When tetragonal NaGdTiO$_{4}$ [P4/nmm] is calculated with r2SCAN, the calculated smallest direct band-gap energy E$_{g}$,dir is 3.00 eV.
We ran r2SCAN+rVV10 on hexagonal RbPtP [P6$_{3}$/mmc] and found that its ΔH$_{f}$ is -0.56 eV/atom.
We ran r2SCAN on hexagonal LiCa$_{2}$Si [P6$_{3}$/mmc] and found that its net spin moment is 0.00 μB per atom.
When Rb2AuRhBr6 [Fm-3m] is calculated with r2SCAN+rVV10, the crystallographic density D$_{x}$ is 5.47 g cm⁻³, the energy above the lowest-energy combination of other phases is 90 meV per atom and the cohesive energy E$_{c}$ is 3.01 eV/atom.
When monoclinic Ni$_{2}$FeO$_{3}$F [C2/m] is calculated with r2SCAN+U+rVV10, the calculated band gap E$_{g}$ is 1.75 eV.
We ran PBEsol on monoclinic KTcO(AsO$_{4}$) [C2/c] and found that its PBEsol saturation magnetization μ_0M_s is 0.00 T.
When tetragonal NaAg$_{4}$F$_{5}$ [I4/m] is calculated with r2SCAN, the crystallographic density D$_{x}$ is 6.66 g cm⁻³, the energy above the lowest-energy combination of other phases is 7 meV per atom and the cohesive energy E$_{c}$ is 3.21 eV/atom.
When tetragonal K$_{2}$BaO$_{4}$ [I$\bar{4}$2d] is calculated with PET-MAD, harmonic (on a structure that the potential relaxed and DFT didn't), the wavenumber of the lowest-lying q = 0 optical phonon computed with an ML potential (negative for an unstable mode) is 44 cm⁻¹, the highest Γ-point phonon frequency without LO-TO splitting (machine-learning potential) is 889 cm⁻¹, the lowest vibrational wavenumber among modes that double the unit cell (machine-learned force field, negative when imaginary) is -51 cm⁻¹, the most negative phonon frequency (MLIP, 0 if no imaginary modes) is -51 cm⁻¹ and the MLIP maximum phonon frequency is 889 cm⁻¹.
When RbSbSe2 [R-3m] is calculated with r2SCAN, the average volume per atom is 31.0 A^3/atom.
When orthorhombic LaYS$_{3}$ [Pnma] is calculated with HSE06, the calculated band gap E$_{g}$ is 1.60 eV. Measurements on LaYS3 (P21/m) find a band gap of 2.0 eV (at an unstated temperature).
When tetragonal Na$_{5}$(CN)(CN$_{2}$)$_{2}$ [I4mm] is calculated with r2SCAN, the ΔH$_{f}$ is -0.54 eV/atom.
We ran r2SCAN on orthorhombic Mg$_{2}$Cu$_{2}$BeSi [Cmcm] and found that its cohesive energy E$_{c}$ is 3.43 eV/atom and its DOS at E$_{F}$ is 0.192 per eV per atom.